Computed values

| compound | space group | case | functional | remark | calculated bandgap energy [eV] | expt. |
|---|---|---|---|---|---|---|
| MnCo3Ga2 | No. 164 | uniaxial [1-100] strain of +2.4% | PBEsol+DMFT | - | 0.0 | - |
| YGa | Cmcm | +2% uniaxial strain along [100] | HSE06 | - | 0.0 | - |
| AuS | No. 225 | - | HSE06+D3(BJ) | - | 0.0 | - |
| SnSb2Te4 | No. 166 | uniaxial [1-100] strain of -1.5% | evGW0@r2SCAN | - | 0.4 | - |
| SrPdTe | I41md | - | PBEsol0 | - | 1.2 | - |
| SC16 GaAs | No. 205 | (001) in-plane biaxial strain of +0.8% | HSE06 | - | 0.0 | GaAs (phase not stated): band gap = 1.43 eV (low-temperature grown) |
| ZrCo5 | No. 216 | uniaxial [111] strain of -2.4% | PBEsol | - | 0.0 | - |
| NaCaHfNbO6 | F-43m | - | LDA | - | 2.4 | - |
| chalcopyrite ZnSiP2 | I-42d | -0.8% biaxial strain in the (110) plane | evGW0@r2SCAN | - | 2.0 | unstrained ZnSiP2 (I-42d): band gap = 2.07 eV (experimental pseudodirect gap quoted from Landolt-Börnstein) |
| TiHfCN | R3m | - | HSE06 | - | 0.0 | - |
| Ca2BiScS5 | No. 36 | under 6 GPa | HSE06 | - | 2.7 | - |
| SnGaBr5 | Immm | - | PBEsol | doubtful: the gap is so narrow that the bands may be crossed or inverted | 0.1 | - |
| Li2ZrBr6 | No. 162 | - | RS-DDH | - | 4.5 | - |
| InS | No. 139 | - | PBEsol | - | 0.0 | InS (Pnnm): band gap = 1.9 eV (single crystal, 300 K, optical measurements) |
| ordered CdS0.5Te0.5 | No. 26 | - | SCAN0 | - | 2.5 | - |
| Co4Pt4Ni | No. 139 | - | r²SCAN | - | 0.0 | - |
| SrCaPtCuAl4 | No. 1 | - | r²SCAN | - | 0.0 | - |
| PbHfSiO5 | No. 15 | - | HSE06 | - | 4.7 | - |
| LaMnSiN | No. 129 | ferromagnetic | HSE12 | - | 0.0 | - |
| TaNb2WSe8 | P-6m2 | - | r2SCAN-L | - | 0.0 | - |
| ordered Zn0.5Cd0.5S0.5Se0.25Te0.25 | No. 42 | - | PBE0 | - | 2.4 | - |
| FePt3 | No. 139 | - | PBEsol | not the ground state | 0.0 | - |
| Ti5W4Ir | No. 123 | - | HSE06 | - | 0.0 | - |
| TiW | P4/mmm | - | PBEsol+DMFT | - | 0.0 | - |